We ran CHGNet 0.3.0 (machine-learned potential) on Sr2VMnO6 in P4/mmm and found that its mean atomic volume is 11.9 A^3/atom.
When InAl3N4 in P3m1 ((0001)-plane biaxial strain: -0.5%) is calculated with PBEsol, the mean atomic volume is 11.6 A^3/atom.
We ran PBEsol on InGaAl2O6 in Cm (-2% uniaxial strain along [100]) and found that its mean atomic volume is 10.7 A^3/atom.
When Li4TiCrO6 in C2 is calculated with PBE+U, the mean atomic volume is 8.9 A^3/atom.
We ran PBEsol on InAlP2 in P-4m2 and found that its mean atomic volume is 22.8 A^3/atom.
We ran PBEsol on L10 CoPt in P4/mmm and found that its mean atomic volume is 12.9 A^3/atom. In experiments on it, the volume is 13.34 Å³/atom (diffraction).
When SnSi9 in Imm2 is calculated with PET-OMat-S (machine-learned potential), the mean atomic volume is 21.7 A^3/atom.
We ran PBEsol on Hf2Li in I4/mmm and found that its mean atomic volume is 20.3 A^3/atom.